Calculated properties

ordered Mg0.25Hg0.25Zn0.25Cd0.25Te (Cm, #8) | GW (G0W0 from r²SCAN) | calculated band gap 1.5 eV
sodium selenate (I-42m, #121), fixed Na2TeO4 cell | r²SCAN0+SOC | calculated band gap 6.8 eV
Cl1 Hg1 I2 (P1, #1) | r²SCAN | calculated band gap 2.2 eV
In4SnSb (P4/mmm) | HSE | calculated band gap 0.0 eV
orthorhombic palladium monogermanide | r²SCAN | calculated band gap 0.0 eV
3R-molybdenum diselenide (R3m, #160), uniaxial strain ∥ [0001]: -2.4%, transverse dimensions constant | HSE06+D3(BJ) | calculated band gap 1.2 eV [experiment: MoSe2 (R3m): optical gap 1.54 eV (nanostructure, 1 layer, photoluminescence)]
As3 Ga1 In5 P1 Sb2 (P1, #1), ε_biax = -1.2% in the (010) plane | WC | calculated band gap 0.0 eV
Al3 As1 P1 Sb1 (Cm, #8) | r²SCAN | calculated band gap 1.0 eV
SnSiC (P-3m1), +1.5% uniaxial strain along [1-100] | HSE (remark: doubtful) | calculated band gap 0.2 eV
As2 Ga1 In2 Sb1 (P3m1, #156), -0.8% uniaxial deformation along [0001] | r²SCAN | calculated band gap 0.0 eV
Co2 P2 Zr1 (P-3m1, #164) | r²SCAN+rVV10 | calculated band gap 0.0 eV
Cd2 Mg1 N4 W1 (I-42m, #121) | GW (G0W0 from r²SCAN) | calculated band gap 2.2 eV